First-principles data

NaInO (sodium indium oxide) (F-43m) / SevenNet-0 (machine-learned potential) (remark: without LO-TO splitting) / highest optical phonon frequency at Γ: 167 1/cm
CsPbCl3 (cesium lead chloride) (R3m), (0001)-plane biaxial strain: +0.5% / SevenNet-l3i5 (machine-learned potential) (remark: without LO-TO splitting) / highest optical phonon frequency at Γ: 112 1/cm
IrCu (P4/mmm) / MACE-MPA-0 (machine-learned potential) (remark: without LO-TO splitting) / highest optical phonon frequency at Γ: 209 1/cm
GeSSe, two-dimensional structure, +1% equibiaxial in-plane strain / MACE-MPA-0 (machine-learned potential) (remark: without LO-TO splitting) / highest optical phonon frequency at Γ: 298 1/cm
BiVO3 (bismuth vanadium oxide) (R3m) / SevenNet-0 (machine-learned potential) (remark: without LO-TO splitting) / highest optical phonon frequency at Γ: 464 1/cm
intermetallic Hf6WGa2 (P-62m) / PET-OMat-S (machine-learned potential) (remark: without LO-TO splitting) / highest optical phonon frequency at Γ: 192 1/cm
InGaSb2 (P3m1), -2% biaxial strain in the (0001) plane / DFT-PBEsol (remark: without LO-TO splitting) / highest optical phonon frequency at Γ: 213 1/cm
WZ AsGa / SevenNet-l3i5+D3(BJ) (machine-learned potential) (remark: without LO-TO splitting) / highest optical phonon frequency at Γ: 229 1/cm; vs observed: AsGa (P63mc): highest zone-centre phonon = 267 cm⁻¹ (nanostructure, Raman scattering at room temperature)